DFT results

Q: What does DFT-PBEsol give for TiSnO4 [I-4m2]?
A: The volume is 13 Å³ per atom.

Task: estimate the r²SCAN+D3(BJ) result for AgF2H [#194].
Answer: volume 14 Å³ per atom

Q: What does DFT-r2SCAN give for TiSe (titanium selenide) [#194] (-0.5% uniaxial strain along [0001])?
A: The volume is 17 Å³ per atom.
Measurements on unstrained TiSe (P63/mmc) find a volume of 17.06 Å³/atom (diffraction).

Task: estimate the WC result for Cd4HgS4Se [R3m].
Answer: volume 25 Å³ per atom

Q: What does DFT-r2SCAN give for La2CdSi (lanthanum cadmium silicide) [#47]?
A: The volume is 28 Å³ per atom.

Task: estimate the DFT-PBEsol result for CaGa2B2O7 [R32].
Answer: volume 14 Å³ per atom

Q: What does SCAN give for the V-Ir-Al compound VIrAl2 [#123]?
A: The volume is 14 Å³ per atom.

Q: What does DFT-HSE06 give for Cs2KI3 (cesium potassium iodide) [#164]?
A: The volume is 55 Å³ per atom.

Q: What does PET-OMat-S (machine-learned potential) give for LaPtGe2Sn [#107]?
A: The volume is 22 Å³ per atom.

Q: What does rev-vdW-DF2 give for Sr2CaSbBr2Cl [#123]?
A: The volume is 35 Å³ per atom.

Task: estimate the PET-MAD-S 1.6 (machine-learned potential) result for ordered Ga0.25Al0.75P0.5As0.5 [#25] (at 1.5 GPa).
Answer: volume 21 Å³ per atom

Task: estimate the MEAM (force field) result for the Mn-Fe-Ni compound Mn2FeNi [#25].
Answer: volume 12 Å³ per atom

Task: estimate the DFT (LDA) result for Mg3Sn3S4Se2 [#156].
Answer: volume 21 Å³ per atom

Task: estimate the DFT-PBEsol result for Y3ScCu4Si4 (yttrium scandium copper silicide) [#12].
Answer: volume 17 Å³ per atom

Task: estimate the DFT-HSE06 result for Ba2SrCa3As6 [R32].
Answer: volume 31 Å³ per atom

Q: What does MACE-MPA-0 (machine-learned potential) give for HfNi2Cu [P4/mmm]?
A: The volume is 14 Å³ per atom.